Volume: theory against experiment

### Ti9Fe2Ru18B8 (P4/mbm)
| source | value | notes |
|---|---|---|
| r²SCAN | 12.35 Å³/atom | calculated |
| expt. | 12.32 Å³/atom | 293 K, diffraction |

### La2Te4O11 (C2/c)
| source | value | notes |
|---|---|---|
| r²SCAN | 16.06 Å³/atom | calculated |
| expt. | 15.78 Å³/atom | diffraction |

### EuGe2-type CaSi2
| source | value | notes |
|---|---|---|
| r²SCAN | 21.41 Å³/atom | calculated |
| LDA | 20.15 Å³/atom | calculated |
| GGA-PBE | 21.57 Å³/atom | calculated |
| expt. | 22.25 Å³/atom | diffraction |

### LiZnGe (P-6m2)
| source | value | notes |
|---|---|---|
| r2SCAN+rVV10 | 15.89 Å³/atom | calculated |
| r²SCAN | 16.09 Å³/atom | calculated |
| GGA-PBE | 16.62 Å³/atom | calculated |
| expt. | 16.49 Å³/atom | diffraction |

### type III KGdP4O12
| source | value | notes |
|---|---|---|
| r²SCAN | 13.39 Å³/atom | calculated |
| expt. | 13.35 Å³/atom | diffraction |

### orthorhombic metaboric acid (H3B3O6)
| source | value | notes |
|---|---|---|
| r2SCAN+rVV10 | 9.31 Å³/atom | calculated |
| expt. | 9.94 Å³/atom | diffraction |
| expt. | 10.17 Å³/atom | diffraction |

### orthorhombic Ag2CrO4
| source | value | notes |
|---|---|---|
| PBE0 | 14.43 Å³/atom | calculated |
| GGA-PBEsol | 13.35 Å³/atom | calculated |
| HSE06 | 14.48 Å³/atom | calculated |
| expt. | 13.99 Å³/atom | diffraction |

### orthorhombic FeB4
| source | value | notes |
|---|---|---|
| HSE06 | 7.006 Å³/atom | calculated |
| GGA-PBE | 7.202 Å³/atom | calculated |
| LDA | 6.866 Å³/atom | calculated |
| expt. | 7.28 Å³/atom | diffraction |

### KH3PO3F (P21/c)
| source | value | notes |
|---|---|---|
| r²SCAN | 12.36 Å³/atom | calculated |
| expt. | 12.70 Å³/atom | diffraction |

### Nb2PS10 (P21212)
| source | value | notes |
|---|---|---|
| r2SCAN+D4 | 25.25 Å³/atom | calculated |
| r2SCAN+rVV10 | 24.88 Å³/atom | calculated |
| expt. | 24.67 Å³/atom | 293 K, diffraction |

### spinel Li2ZnMn3O8
| source | value | notes |
|---|---|---|
| r2SCAN+U | 9.71 Å³/atom | calculated |
| r²SCAN | 9.66 Å³/atom | calculated |
| expt. | 9.82 Å³/atom | diffraction |

### Nd2Cu(SO4)2(TeO3)2 (P-1)
| source | value | notes |
|---|---|---|
| r²SCAN | 14.13 Å³/atom | calculated |
| r2SCAN+U | 14.15 Å³/atom | calculated |
| expt. | 14.09 Å³/atom | 298 K, diffraction |